Compound, Symmetry, Case, expt., Functional, Remark, Computed minimum direct energy gap [eV]
La3CuO6, -, "(110) film, about 10 Å thick (on the ordered crystal's own axes)", -, DFT (LDA), -, 0.671
Ca2MgO3, P-3m1, "(11-20) surface, 4.9 Å film", -, TASK, doubtful, 3.117
Ga2Te5, No. 12, "nanosheet, 2 layers", "Ga2Te5 (I4/m): smallest direct gap 1.36 eV (film, optical absorption corrected for scattering)", HSE06+D3, -, 1.396
YSc2N3, No. 63, "(100) surface plane, 17.1 Å film", -, DFT (r2SCAN), -, 1.102
Cs2TeI4, No. 139, -, -, WC, -, 1.536
Ag3PSe4, No. 31, "(100) surface plane, 7.8 Å film", -, hybrid DFT (HSE06), -, 2.507
RaCd2P2, No. 139, "(100) surface plane, 8.5 Å film", -, hybrid DFT (HSE06), -, 0.461
KCaAs, P4/nmm, "(100) surface, 7.6 Å film", -, DFT (r2SCAN), -, 1.125
Al2SiS, No. 122, -, -, DFT-PBEsol, -, 1.423
GeI2, No. 164, "nanosheet, 1 layer", -, DFT (LDA), -, 2.432
RbAu2PSe4, No. 23, "(010) surface plane, 4.0 Å film", -, hybrid DFT (HSE06), -, 3.020
RhBr3, C2/m, -, -, DFT (LDA), -, 1.263
Sr2OTe, No. 63, "(110) surface plane, 12.2 Å film", -, HISS, -, 2.715
Sc6PtSe5, C2/m, "(010) surface, 5.7 Å film", -, hybrid DFT (HSE06), -, 0.766
Rb2BaSn2Se4, No. 12, "(100) surface plane, 8.1 Å film", -, hybrid DFT (HSE06), -, 2.157
BaAgP, P63/mmc, "(11-20) surface, 6.6 Å film", -, hybrid DFT (HSE06), -, 0.710